First-principles data

Pd3Ga2 (space group I4/mmm, no. 139)
functional: DFT (r2SCAN)
electron occupation of the 4d subshell per palladium atom: 9.3
mean energy of the filled palladium 4d states measured from the Fermi level: -3.38 eV
electron occupation of the 4s subshell per gallium atom: 1.0
mean energy of the filled gallium 4s states measured from the Fermi level: -7.64 eV
electron occupation of the 4p subshell per gallium atom: 2.1
mean energy of the filled gallium 4p states measured from the Fermi level: -4.23 eV

CaSc2Rh3 (space group P4/mmm, no. 123)
functional: DFT (r2SCAN)
Ca-site Vzz: -1.46 ×10²¹ V/m²
Ca-site field-gradient asymmetry parameter: 0.00
size of the Ca NMR quadrupolar coupling CQ: 1.44 MHz
frequency of the uppermost Ca NQR line: 0.308 MHz
Sc-site Vzz: 0.38 ×10²¹ V/m²
Sc-site field-gradient asymmetry parameter: 0.00

Sr3YAg4 (space group P4/mmm)
functional: DFT (r2SCAN)
mean atoms-in-molecules (AIM) basin volume for Sr: 21.4 Å³
mean atoms-in-molecules (AIM) basin volume for Y: 17.6 Å³
mean atoms-in-molecules (AIM) basin volume for Ag: 35.6 Å³

CoNb4S8 (space group P6_3/mmc, no. 194)
functional: DFT (r2SCAN)
shear elastic modulus: 57.9 GPa
Young's modulus: 139 GPa
Poisson's ratio: 0.20
ρ_calc: 4.91 g/cc
incompressibility K: 71.6 GPa
A^U: 0.61

LiBi2TaS6 (space group R3)
functional: r2SCAN shifted to the HSE06 gap + SOC
n(E ⊥ c) at 589 nm: 4.55
refractive index at 589 nm for light polarized along c: 3.98

C16H40Br6Mg4O5 (space group I-4, no. 82)
functional: r2SCAN+rVV10
E(VB) − E(VB−1): 0.00 eV

Au3GaSi (space group Cmcm, no. 63)
functional: DFT (r2SCAN)
N(EF) including spin-orbit coupling: 0.39 per eV per atom

KRuP (space group P4/nmm, no. 129)
functional: r2SCAN+rVV10
electron occupation of the 3p subshell per potassium atom: 6.0
mean energy of the filled potassium 3p states measured from the Fermi level: -15.35 eV
electron occupation of the 4d subshell per ruthenium atom: 7.5
mean energy of the filled ruthenium 4d states measured from the Fermi level: -2.78 eV
electron occupation of the 3p subshell per phosphorus atom: 3.6
mean energy of the filled phosphorus 3p states measured from the Fermi level: -4.13 eV

MoRhSi (space group Pnma, no. 62)
functional: DFT (r2SCAN)
d ln μ/d ln V of the magnetic moment μ: 4.30
incompressibility K: 248 GPa

ZnMnSnS4 (space group Imma, no. 74)
functional: DFT (r2SCAN)
electron occupation of the 5p subshell per tin atom: 2.0
electron occupation of the 3p subshell per sulfur atom: 4.9
mean energy of the filled sulfur 3p states measured from the Fermi level: -3.50 eV

YNi5Ge3 (space group Pnma, no. 62)
functional: DFT (r2SCAN)
electron occupation of the 4d subshell per yttrium atom: 2.3
mean energy of the filled yttrium 4d states measured from the Fermi level: -3.06 eV
electron occupation of the 3d subshell per nickel atom: 8.9
mean energy of the filled nickel 3d states measured from the Fermi level: -2.12 eV
electron occupation of the 4s subshell per germanium atom: 1.4
mean energy of the filled germanium 4s states measured from the Fermi level: -9.63 eV

CaMg3Au (space group P2_1/m, no. 11)
functional: DFT (r2SCAN)
remark: elastically unstable
elastic stiffness constant C44: 1.3 GPa
elastic stiffness constant C55: 18.4 GPa
elastic stiffness constant C66: 14.4 GPa
elastic stiffness constant C15: 1.1 GPa
elastic stiffness constant C25: 1.3 GPa
elastic stiffness constant C35: -4.6 GPa

Tl2CdSnS4 (space group I-42m, no. 121)
functional: r2SCAN+rVV10
heat of formation: -0.58 eV atom⁻¹

RhSn (space group P6_3/mmc, no. 194)
functional: DFT (r2SCAN)
interband imaginary permittivity ε″ at 3 eV: 7.2
interband imaginary permittivity ε″ at 5 eV: 11

TbMg3 (space group Fm-3m)
functional: DFT (r2SCAN)
bare Drude plasma energy: 4.68 eV
lowest volume plasmon energy Ep: 11.42 eV
plasmonic figure of merit −ε′/ε″ at 633 nm: 0.07
opaque-surface solar absorptance α_sol: 39 %
light transmittance τv of a 10 nm layer: 24 %
interband ε2 averaged over 800–2500 nm: 27

Pd2PtAgB (space group P4/mmm, no. 123)
functional: DFT (r2SCAN)
B-site Vzz: -0.53 ×10²¹ V/m²
B-site field-gradient asymmetry parameter: 0.00
size of the B NMR quadrupolar coupling CQ: 0.523 MHz
frequency of the uppermost B NQR line: 0.261 MHz

ordered CaIr2Ga1.5Al0.5 (space group P-4m2, no. 115)
functional: DFT (r2SCAN)
Drude plasma frequency: 3.87 eV
root mean square (RMS) electron velocity on the Fermi surface: 5.82 ×10⁵ m/s
electrical resistivity times electron MFP: 19.8 ×10⁻¹⁶ Ω m²
minimum unscreened plasma frequency: 2.60 eV
largest intraband plasma frequency: 4.37 eV
ρλ along the most favorable axis: 15.7 ×10⁻¹⁶ Ω m²

Mg3Ni4P4 (space group Immm)
functional: DFT (r2SCAN)
avg. Bader charge (Mg): 1.67 e
avg. Bader charge (Ni): -0.11 e
avg. Bader charge (P): -1.15 e

Y3Ni2Ge4 (space group C2/m)
functional: DFT (r2SCAN)
elastic stiffness constant C11: 148 GPa
elastic stiffness constant C12: 92.3 GPa
elastic stiffness constant C13: 50.2 GPa
elastic stiffness constant C22: 193 GPa
elastic stiffness constant C23: 44.0 GPa
elastic stiffness constant C33: 217 GPa

Cr2UO6 (space group P-31m, no. 162)
functional: DFT (r2SCAN)
antiferromagnetic-to-paramagnetic transition temperature: 113 K
TMF: 255 K
Curie–Weiss temperature: -217 K
total magnon bandwidth W_mag: 46 meV
highest magnon speed: 15 km/s
smallest spin wave velocity: 2.0 km/s

GdPS4 (space group I4_1/acd, no. 142)
functional: DFT (r2SCAN)
P-site Vzz: 0.37 ×10²¹ V/m²
P-site field-gradient asymmetry parameter: 0.83

ordered In0.25Al0.75As (space group P-43m, no. 215)
functional: hybrid DFT (HSE06)
calculated direct gap Eg^dir: 2.18 eV
calculated band gap with SOC: 2.04 eV
calculated lowest direct energy gap with spin–orbit effects: 2.06 eV

ordered Sc3In0.5Ga0.5 (space group P4/mmm, no. 123)
functional: DFT (r2SCAN)
mean atoms-in-molecules (AIM) basin volume for Sc: 17.0 Å³
mean atoms-in-molecules (AIM) basin volume for In: 39.6 Å³
mean atoms-in-molecules (AIM) basin volume for Ga: 35.5 Å³

ScAuAl (space group P-62c)
functional: DFT (r2SCAN)
avg. Bader charge (Sc): 1.63 e
avg. Bader charge (Au): -2.91 e
avg. Bader charge (Al): 1.28 e

Sc3Rh (space group Pnma, no. 62)
functional: DFT (r2SCAN)
absorption cross section per particle volume (C_abs/V) for a small sphere immersed in water, 400 to 700 nm: 17 μm²/μm³
absorption cross section per particle volume (C_abs/V) for a small sphere immersed in water, 700 to 1350 nm: 5.6 μm²/μm³

KCoNpCl6 (space group P312, no. 149)
functional: hybrid DFT (HSE06)
max abs(m) in Np atomic spheres: 3.70 μ_B
max abs(m) in Co atomic spheres: 2.70 μ_B

ordered Cd0.2Zn0.8Se (space group P3m1, no. 156)
functional: hybrid DFT (HSE06)
calculated electronic band gap: 1.84 eV
measured: Cd0.2Zn0.8Se (alloy, zincblende, F-43m): band gap = 2.37 eV (film, 300 K, spectroscopic ellipsometry)

BaAu3In2 (space group Cmcm, no. 63)
functional: DFT (r2SCAN)
perceptual lightness L*: 81
a* (CIELAB colour): 3
yellowness (b*): 2
C*ab: 4

Cu2C4N2H4SI2 (space group P-1, no. 2)
functional: r2SCAN+rVV10 shifted to the HSE06 gap
refractive index n (λ → ∞): 2.22
high-frequency relative permittivity: 4.94
optical constant n at 589 nm: 2.64
optical anisotropy Δn in the long-wavelength limit: 0.329
optical birefringence at 589 nm: 0.730
energy at which direct absorption first reaches 1 per micrometre: 2.09 eV

Ag2SnTe2Se (space group Cmc2_1, no. 36)
functional: r2SCAN + SOC
valence-band spin splitting Δv: 120 meV
valence-band spin-splitting coefficient α: 2.6 eV Å
energy separation of the spin-split conduction bands: 63 meV
conduction band spin splitting parameter αc: 2.0 eV Å

Cs2CeBr5 (space group Pnma)
functional: r2SCAN+U
Ce atomic magnetic moment μ(Ce): 1.00 μ_B

ordered Ba0.25Sr0.5Ca0.25S (space group P2/m, no. 10)
functional: r2SCAN+rVV10
average electron effective mass: 0.45 m_e